[r²SCAN] Sr3Sb2P (P-62m), at the lattice parameters of Ba3Sb2P: mean nearest-neighbour distance = 3.062 angstrom, mean distance between the strontium site and the 6 closest atoms = 3.475 angstrom
[HSE] SrTiO3 (strontium titanate) (P4mm), at the lattice parameters of BaTiO3: theoretical E_gap = 3.35 eV; vs lab value: unstrained SrTiO3 (Pm-3m): band gap = 3.2 eV (bulk)
[HSE] Rb2ZnCl2Br2 (I4/mmm): theoretical E_gap = 4.23 eV
[PET-OMat-S (machine-learned potential)] Ru6Cd5P (Immm): ΔEf = 0.26 eV atom⁻¹
[SevenNet-0 (machine-learned potential)] CrSi2 (Fddd): average volume per atom = 11.9 Å³ per atom; vs lab value: CrSi2 (P6422): volume = 12.02 Å³/atom (diffraction)
[HSE] Nb8Ni3Ru (C2/m): average volume per atom = 15.6 Å³ per atom
[r²SCAN] SiAs (silicon arsenide) (Pnnm), at 8 GPa: average DOS within approximately ±0.2 eV of the Fermi level = 0.158 states/eV per atom
[GGA-PBEsol] MnPd2Co3 (C2/m) (remark: without LO-TO splitting): highest optical phonon frequency at Γ = 270 cm-1